{"formula": "cadmium molybdenum fluoride CdMoF₆", "sg": "R3̄, no. 148", "case": "+1.6% biaxial strain in the (0001) plane", "xc": "WC", "volume [Å³ per atom]": 15}
{"formula": "Zr4RuAlC2", "sg": "P-6m2", "case": "at 8 GPa", "xc": "PET-MAD-S 1.6 (machine-learned potential)", "volume [Å³ per atom]": 16}
{"formula": "GeSe2", "sg": "P63/mmc", "xc": "rev-vdW-DF2", "volume [Å³ per atom]": 22}
{"formula": "ordered Ge₀.₇₅Si₀.₂₅", "sg": "Imm2, no. 44", "xc": "r²SCAN", "volume [Å³ per atom]": 22}
{"formula": "intermetallic IrPt₄Ag₃", "sg": "P3m1, no. 156", "xc": "PBEsol", "volume [Å³ per atom]": 15}
{"formula": "C₂Cl₄N₃P", "sg": "Cmcm, no. 63", "case": "-1% uniaxial strain along [001]", "xc": "HSE06+D3", "volume [Å³ per atom]": 20}
{"formula": "lithium gallium hydride Li₃GaH₆", "sg": "C2/m, no. 12", "xc": "PBEsol", "volume [Å³ per atom]": 8}
{"formula": "inverse perovskite InSc₃N", "case": "+1.5% uniaxial strain along [001]", "xc": "TPSS", "volume [Å³ per atom]": 18, "measured": "unstrained InSc3N (Pm-3m): volume 17.60 Å³/atom (diffraction)"}
{"formula": "lanthanum platinum lead silicide LaPtPb₂Si", "sg": "I4mm, no. 107", "case": "+1.2% uniaxial strain along [110]", "xc": "optB88-vdW", "volume [Å³ per atom]": 26}
{"formula": "Y3Cu2Pd2Ga4", "sg": "Cm", "xc": "PBEsol", "volume [Å³ per atom]": 18}
{"formula": "body-centered cubic lead", "case": "+0.5% uniaxial strain along [001]", "xc": "LDA", "volume [Å³ per atom]": 29, "measured": "unstrained Pb (Fm-3m): volume 30.32 Å³/atom (diffraction)"}
{"formula": "NiHf", "sg": "R-3m", "xc": "r²SCAN", "volume [Å³ per atom]": 17}
{"formula": "scandium titanium tantalum oxide ScTiTaO₆", "sg": "P3̄1c, no. 163", "xc": "SevenNet-0 (machine-learned potential)", "volume [Å³ per atom]": 12}
{"formula": "intermetallic AgCuNiSn", "sg": "Pmmm, no. 47", "xc": "r²SCAN", "volume [Å³ per atom]": 15}
{"formula": "Sc2InGaN4", "sg": "Ima2", "case": "at 7.5 GPa", "xc": "HSE06", "volume [Å³ per atom]": 13}
{"formula": "intermetallic FeCo₃Pd₃", "sg": "Imm2, no. 44", "case": "at 4 GPa", "xc": "EAM (force field)", "volume [Å³ per atom]": 13}